Computed values

In the lab, Pb3O4 (P42/mbc) shows a volume of 18.20 Å³/atom (293 K, diffraction). Within DFT (PBEsol), tetragonal Pb3O4 in P42/mbc, no. 135 is found to have an atomic volume of 19 Å3/atom.